- tistarite (titanium(III) oxide), uniaxially strained by -1% along [112̄0]: PBE unit-cell parameter a 5.103 Å, unit-cell parameter c 14.06 Å, D_calc 4.546 g/cc, average distance from each atom to its closest neighbor 2.016 Å, shortest O–neighbor distance in the first coordination shell 2.015 Å, longest O–X distance (X = first-shell neighbor) 2.082 Å; vs experiment: unstrained Ti2O3 (R-3c): a = 5.148, c = 13.636 Å (298 K), density 4.574 g/cm³ (X-ray)
- TaMo₂ReS₈ (P3m1): PBE+D3(BJ) net magnetization 0.0 Bohr magnetons per atom
- fluorite-type Al2Cu (Fm-3m), at 5 GPa: WC near-Fermi-level density of states (DOS, window half-width ≈ 0.2 eV) 0.275 states/eV per atom, mean carrier speed at the Fermi energy 11.47 10⁵ m/s
- CoPt₂NiAl₄ (Amm2): PBEsol formation energy -0.8 eV/atom
- YNbN₂S (P6̄m2), uniaxially strained by +1% along [0001]: MACE-MPA-0 (machine-learned potential) (remark: without LO-TO splitting) highest Γ-point phonon frequency 676 cm-1
- In₂AsSb (P4̄m2): revPBE (remark: doubtful: the k-mesh, or the interpolation on it, may be too coarse) polycrystalline P-wave velocity 3.529 km s⁻¹, transverse sound velocity vt of the polycrystalline aggregate 1.951 km s⁻¹, Debye temperature from elastic wave velocities 200.1 K
- InPGe (P6₃/mmc): PBEsol (remark: doubtful) near-Fermi-level density of states (DOS, window half-width ≈ 0.2 eV) 0.483 states/eV per atom
- Na₂MnCl₄ (Pbam), magnetic moments reversed on every other (010) plane: PBE average volume per atom 23 Å³ per atom; vs experiment: Na2MnCl4 (Pbam): volume 22.66 Å³/atom (diffraction)
- LuCuSn (P6₃mc), (101̄0)-plane biaxial strain: +1.6%, cell clamped out of plane: PBE+rVV10L near-Fermi-level density of states (DOS, window half-width ≈ 0.2 eV) 0.155 states/eV per atom
- 1T-iridium ditelluride: PBE near-Fermi-level density of states (DOS, window half-width ≈ 0.2 eV) 0.582 states/eV per atom, mean carrier speed at the Fermi energy 5.728 10⁵ m/s
- InGaO₃ (I4/mcm): r²SCAN electron band mass 0.18 m0
- AlB3N4 (Pmm2): PBEsol+D3(BJ) computed energy band gap 2.3 eV